| Formula | Symmetry | Case | Theory | Result | experiment |
|---|---|---|---|---|---|
| potassium sodium aluminum hydride K2NaAlH5 | Cm | - | DFT (r2SCAN) | calculated min. direct gap 0.52 eV | - |
| BaLu2O4 | Pnma | no spin | hybrid DFT (HSE06) | calculated min. direct gap 4.71 eV; density 8.78 g/cm3 | - |
| CaLuCrO4 | Pc | - | r2SCAN+U | calculated min. direct gap 3.21 eV | - |
| radium barium zirconium oxide RaBaZr2O6 | Fm-3m | - | DFT (r2SCAN) | calculated min. direct gap 3.73 eV | - |
| magnesium beryllium hydride MgBe2H6 | Cm | - | r2SCANh | calculated min. direct gap 5.16 eV; density 0.92 g/cm3; formation energy with respect to competing phases 83 meV per atom | - |
| AgCuIBr | P6_3mc | - | r2SCAN+rVV10 | calculated min. direct gap 1.14 eV | - |
| Tl3SbS4 | I-43m | - | hybrid DFT (HSE06) | calculated min. direct gap 2.22 eV | - |
| sodium zinc scandium fluoride NaZnScF6 | R3 | - | DFT (r2SCAN) | calculated min. direct gap 6.91 eV | - |
| rubidium cobalt oxide RbCoO2 | P2_1/c | - | r2SCAN+U+rVV10 | calculated min. direct gap 1.69 eV | - |
| sodium hydroxide | P2_12_12_1 | - | DFT (PBE) | calculated min. direct gap 3.44 eV | - |
| tin arsenide Sn3As4 | P-43m | - | hybrid DFT (HSE06) | calculated min. direct gap 1.20 eV | - |
| Co(IO3)3 | R-3 | - | hybrid DFT (HSE06) | calculated min. direct gap 2.72 eV; calculated band gap including spin-orbit coupling 2.60 eV | - |
| cobalt pyrovanadate | C2/c | - | r2SCAN+U | calculated min. direct gap 2.41 eV | - |
| vanadium dioxide | I4/m | - | r2SCAN+U | calculated min. direct gap 1.06 eV | - |
| sodium vanadium oxide NaV2O4 | Pmc2_1 | - | r2SCAN+U | calculated min. direct gap 0.41 eV | - |
| barium calcium fluoride BaCa2F6 | Immm | - | hybrid DFT (HSE06) | calculated min. direct gap 8.95 eV; density 3.91 g/cm3; formation energy with respect to competing phases 51 meV per atom | - |
| Ruddlesden–Popper Cs2SnI2Cl2 | - | - | HSEsol | calculated min. direct gap 1.91 eV; calculated band gap including spin-orbit coupling 1.73 eV; density 4.06 g/cm3; formation energy with respect to competing phases -6 meV per atom | optical gap = 2.62 eV (powder, diffuse reflectance), optical gap = 2.62 eV |
| double perovskite NaLaMgTeO6 | - | - | hybrid DFT (HSE06) | calculated min. direct gap 4.74 eV | - |
| K2Ba2Pt3 intermetallic | I2_13 | - | hybrid DFT (HSE06) | calculated min. direct gap 1.55 eV | - |
| Na3AgCdOF4 | P4mm | - | hybrid DFT (HSE06) | calculated min. direct gap 2.10 eV | - |
| ZrGeO4 | I41/amd | - | hybrid DFT (HSE06) | calculated min. direct gap 6.31 eV | - |
| sodium nickel titanium oxide Na2Ni2TiO5 | P-1 | - | r2SCAN+U | calculated min. direct gap 2.62 eV | - |
| palladium trichloride | C2 | - | hybrid DFT (HSE06) | calculated min. direct gap 1.31 eV | - |
| potassium manganese scandium selenide KMnScSe3 | Cmcm | - | r2SCAN+rVV10 | calculated min. direct gap 1.70 eV | - |
| cesium gold phosphide CsAu2P | I4_1/amd | - | hybrid DFT (HSE06) | calculated min. direct gap 1.79 eV | - |
| Tl2PbGeSe4 | I-42m | - | r2SCANh | calculated min. direct gap 1.72 eV; density 7.10 g/cm3 | - |
| silicon carbide | Cmc2_1 | - | DFT (PBE) | calculated min. direct gap 2.83 eV | SiC (3C, F-43m): smallest direct gap = 6.0 eV (298 K) |
| LiBe(SO4)F | C2 | - | hybrid DFT (HSE06) | calculated min. direct gap 8.67 eV; density 2.37 g/cm3; formation energy with respect to competing phases 33 meV per atom | - |
| calcium scandium arsenide Ca3ScAs3 | R3c | - | DFT (r2SCAN) | calculated min. direct gap 1.24 eV | - |
| sodium ruthenium oxide Na5Ru3O10 | C2/m | - | DFT (r2SCAN) | calculated min. direct gap 0.48 eV | - |
| rubidium protactinium sulfide RbPaS3 | Pm-3m | - | hybrid DFT (HSE06) | calculated min. direct gap 2.13 eV | - |
| brucite-type manganese(II) hydroxide | - | - | r2SCAN+rVV10 | calculated min. direct gap 1.74 eV | - |